Calculated properties

At the PBEsol level, hexagonal MnAuGa [P6₃/mmc] (remark: without LO-TO splitting) shows a highest Γ-point phonon frequency of 215 cm⁻¹.
At the HISS level, YAlO3 [Pnma] shows a calculated band gap of 8.39 eV.
At the r2SCAN level, tetragonal LaZnAl [P4/nmm] shows a ΔEf of -0.42 eV atom⁻¹.
According to v2-sregTM, tetragonal MgAu₂SnTe₄ [I4̄] has a calculated band gap of 0.00 eV.
According to PET-MAD-S 1.6 (machine-learned potential), orthorhombic distrontium cuprate [Immm] (uniaxial strain ε = +1% along [001]) has an E_strain of 0.754 meV per atom and a uniaxial tensile stress (negative in compression) of 1.637 GPa.
At the vdW-DF2 level, monoclinic InGa₂BAs₂P₂ [Cm] shows a hole conductivity effective mass (directional harmonic mean) of 0.120 m0.
According to r2SCAN, NiSn [Pmmn] has an average volume per atom of 16.6 Å³/atom. Measurements on NiSn (P63/mmc) find a volume of 18.18 Å³/atom (diffraction).
At the r2SCAN level, trigonal Al₃N₂P [P31m] shows an average volume per atom of 13.3 Å³/atom.